First-principles data

According to PBEsol, Li4 P2 Sr1 in R-3m has a theoretical smallest direct gap of 1.738 eV.

At the HSE06@PBE level, WSTe in R3m (+1% biaxial strain in the (0001) plane, other dimensions held) shows a theoretical smallest direct gap of 1.940 eV.

According to PBE0@PBE, Ag1 N2 Nb1 in R-3m has a theoretical smallest direct gap of 3.005 eV.

According to GW (G0W0@PBE), α-stannous selenide (+2.25% [001]/[100] shear strain) has a theoretical smallest direct gap of 0.985 eV. As measured, unstrained SnSe (orthorhombic layered Pmcn, Pnma) has a smallest direct gap of 1.05 eV (300 K, polarised white-light reflection/transmission).